crystal; space group; observed; theory; result
NaIn3Bi; Cm; -; r2SCAN+rVV10; magnetic moment 0.00 μ_B/atom
indium(II) telluride; C2/m; InTe (I4/mcm): band gap 0.22 eV (polycrystal, optical absorption); HSE06; calculated minimum direct band gap 1.37 eV
KTi3Bi5; P6/mmm; -; r2SCAN; magnetic moment 0.00 μ_B/atom
Mn2SbI; R-3m; -; r2SCAN+rVV10; cell volume per atom 25.8 Å^3/atom
Na2LiF3; C2/c; -; PBEsol; theoretical density 2.75 g/cm3
AgSb2Se3Br; P21/m; -; r2SCAN+rVV10; heat of formation -0.32 eV/atom
Nb2O4(TeO3); C2; -; HSE06; "calculated minimum direct band gap 4.04 eV; calculated band-gap energy (incl. SOC) 3.72 eV"
Ti2Tl2C; P-3m1; -; r2SCAN; cell volume per atom 17.4 Å^3/atom